Computed values

Compound; Space group; System; Functional; Remark; Result; expt.
tetragonal Cr₂GeO₆; P4₂/mnm, no. 136; -; DFT-r2SCAN; -; "largest atomic magnetic moment 1.80 Bohr magnetons; saturation magnetisation μ_0M_s 0.55 T; unsigned degree of spin polarisation at EF 100 %; FM stabilisation energy against the most favourable competing order 31 meV per magnetic atom"; -
orthorhombic BIrMo(011) surface; Pnma, no. 62; -; DFT-r2SCAN; -; work function Φ 5.29 eV; -
M-yttrium tantalate; -; -; DFT-r2SCAN; -; calculated energy band gap 4.65 eV; band gap = 5.0 eV (transmittance)
hexagonal Ag₅La; P6/mmm, no. 191; -; DFT-r2SCAN; -; calculated energy band gap 0.00 eV; -
tetragonal CaCu₂O₄(001) surface; I4₁/a, no. 88; -; r2SCAN+U; -; surface energy per unit area 1.43 J/m^2; -
cubic La₆N₈W; Fm3̄m, no. 225; -; DFT-r2SCAN; -; magnetization M 0.00 Bohr magnetons per atom; -
monoclinic N₇O₄Si₉(001) surface; P2₁, no. 4; -; DFT-r2SCAN; may be polar; surface energy per unit area 1.62 J/m^2; -
hexagonal Be₃Tc(112̄0) surface; P6₃/mmc, no. 194; -; DFT-r2SCAN; -; work function Φ 5.06 eV; -
La2NiSnO6; P21/c; -; r2SCAN+U; -; formation enthalpy -2.79 eV per atom; -
AgScBr4; Cmmm; -; HSEsol; -; mean atomic volume 28.7 Å³ per atom; -
LaYCu6Ga4Rh4O24; P23; element: Y; r2SCAN, harmonic; -; "min. optical phonon freq. at Γ (DFT-r2SCAN, neg. if imag.) 112 1/cm; r2SCAN maximum zone-center phonon frequency without the nonanalytic correction 683 1/cm; softest cell-doubling zone-boundary phonon in r2SCAN (imaginary frequencies given as negative) 78 1/cm; r2SCAN most negative phonon frequency (0 if no imaginary modes) 0 1/cm; ω_max (r2SCAN) 692 1/cm; average phonon frequency (r2SCAN) 378 1/cm"; -
Ba2PbZrO6; R-3; (01-18) surface; DFT-r2SCAN; -; surface energy per unit area 1.14 J/m^2; -